DFT results

With r2SCAN+rVV10, we obtain for LiCoSn4 (space group I4/mcm) a G-modulus of 50 GPa and an elastic modulus of 119 GPa.
With r²SCAN, we obtain for kesterite copper cadmium germanium selenide an average volume per atom of 23.2 Å3/atom.
Calculations on CaCo2As2 (space group I4/mmm) with r2SCAN+rVV10 yield a heat of formation of -0.61 eV per atom.
Experimentally, CdS (P63mc) has an ionisation energy of 7.26 eV (photoemission) and an electron affinity of 4.8 eV (single crystal, photoemission). With HSE06, as a correction to r2SCAN+rVV10, we obtain for the (10-10) surface of greenockite (cadmium sulfide) an IP (HSE06) of 6.72 eV and a HSE06 electron affinity of 4.44 eV.
Calculations on Ba2PbUO6 (space group Fm-3m) with HSE yield a calculated E_gap of 2.51 eV.
Calculations on Ta4NiB (space group P4/mcc) with r²SCAN yield a theoretical density of 15.16 g/cm³, a ΔE vs. competing phases of 31 meV atom⁻¹, an atomization energy per atom of 7.52 eV per atom and a density of states at the Fermi level of 0.45 per eV per atom.
Calculations on the (013) surface of YCoNi (space group Imma) with r²SCAN yield a workfunction of 3.51 eV.
With r²SCAN, we obtain for V8N (space group P4_2/mnm) a theoretical density of 6.28 g/cm³, a ΔE vs. competing phases of -13 meV atom⁻¹, an atomization energy per atom of 5.07 eV per atom and a density of states at the Fermi level of 0.95 per eV per atom.